Computed values

According to PBE+D3(BJ), Se_Mo[0] in MoSe₄Ta (space group #187) (24-atom cell) has an average nearest-neighbor outward relaxation at the defect site of 0.115 Å and a largest displacement of a host atom of 0.180 Å.
At the PBEsol level, rutile tin dioxide shows a volume of 12 Å^3/atom. Measurements on SnO2 (P42/mnm) find a volume of 11.91 Å³/atom (diffraction).
According to WC, a neutral Sb-on-Te antisite in SbTe2 (space group P-3m1) (27-atom cell, Te-rich) (remark: doubtful: it includes the strain energy of another functional's geometry) has a defect formation enthalpy ΔH_f of 0.4 eV.
According to WC, a (001) slab of Mo (molybdenum) (space group #229) (7.8 Å film) (remark: doubtful: it includes the strain energy of another functional's geometry) has a surface energy γ of 3.8 J/m². When Mo (bcc, Im-3m) is measured, the mean surface energy is 2.2 J/m².